Within PET-OMat-S (machine-learned potential), TaSi3C2Ge2 in Cmm2 (at 5 GPa) (remark: doubtful: it relaxed to a cell whose proportions differ from the given one's by over 8%) is found to have a volume of 14.8 Å³ per atom.
Zn2Re2O7 in Fd-3m was studied in PET-OMat-S (machine-learned potential), where its volume equals 11.9 Å³ per atom.
GeBiSbS4 in No. 119 was studied in MACE-MPA-0 (machine-learned potential), where its volume equals 24.1 Å³ per atom.
NiFe in No. 221 (at p = 2.5 GPa) was studied in DFT (LDA), where its volume equals 10.5 Å³ per atom. When NiFe (P4/mmm) at ambient pressure is measured, the volume is 11.49 Å³/atom (diffraction).
Within DFT (PBE), ScZr4Ni5Sn5 in R3m is found to have a volume of 19.4 Å³ per atom.
Within DFT (r2SCAN), SrSnPb2 in No. 123 (at p = 1 GPa) is found to have a volume of 29.8 Å³ per atom.
wurtzite ZnO (uniaxial strain ∥ [11-20]: +1%) was studied in PET-MAD-S 1.6 (machine-learned potential), where its volume equals 11.8 Å³ per atom. In experiments on unstrained ZnO (P63mc), the volume is 11.80 Å³/atom (diffraction).
La2WS6 in No. 148 (at p = 1.5 GPa) was studied in DFT (PBE), where its volume equals 21.8 Å³ per atom.
ScNbCo2Sn2 in No. 160 was studied in PET-OMat-S (machine-learned potential), where its volume equals 18.6 Å³ per atom.
Cd2Mg2ZnTe5 in No. 160 was studied in DFT (r2SCAN), where its volume equals 33.3 Å³ per atom.
LaBiFe2O6 in No. 146 was studied in RPBE, where its volume equals 13.0 Å³ per atom.
CuC6 in No. 191 was studied in DFT (PBE), where its volume equals 9.4 Å³ per atom.
CrVO4 in No. 113 ((100) in-plane biaxial strain of -1.2%) was studied in PET-OMat-S (machine-learned potential), where its volume equals 10.2 Å³ per atom. Measurements on unstrained CrVO4 (Cmcm) find a volume of 11.38 Å³/atom (diffraction).
Sr2GaNbO6 in No. 123 was studied in SevenNet-l3i5 (machine-learned potential), where its volume equals 13.0 Å³ per atom.
Ga4InN5 in No. 166 was studied in DFT (r2SCAN), where its volume equals 10.1 Å³ per atom.
β-NiMn was studied in DFT (LDA), where its volume equals 11.3 Å³ per atom. In the lab, NiMn (Pm-3m) shows a volume of 13.23 Å³/atom (diffraction).
Pb6OTe5 in No. 12 ((001) in-plane biaxial strain of -2.4%) was studied in DFT (PBE), where its volume equals 32.0 Å³ per atom.
WMoO5 in Amm2 was studied in DFT (r2SCAN), where its volume equals 13.2 Å³ per atom.
Within DFT (LDA), Sn2SSe in P4/mmm is found to have a volume of 24.5 Å³ per atom.
Within PET-MAD-S 1.6 (machine-learned potential), GaAlN2 in R3m (+3% biaxial strain in the (11-20) plane) is found to have a volume of 11.4 Å³ per atom.
Within MACE-MPA-0 (machine-learned potential), A15 Mo3Si is found to have a volume of 14.9 Å³ per atom. As measured, Mo3Si (Pm-3n) has a volume of 14.58 Å³/atom (diffraction).
Within AM05, CoZnTe2 in No. 164 is found to have a volume of 19.5 Å³ per atom.
InNbO4 in P-4m2 was studied in MACE-MPA-0 (machine-learned potential), where its volume equals 11.7 Å³ per atom. As measured, InNbO4 (P2/c) has a volume of 11.96 Å³/atom (diffraction).
Within DFT (PBE), Ta3Nb2C5 in No. 12 ((001) in-plane biaxial strain of +2.4%) is found to have a volume of 11.6 Å³ per atom.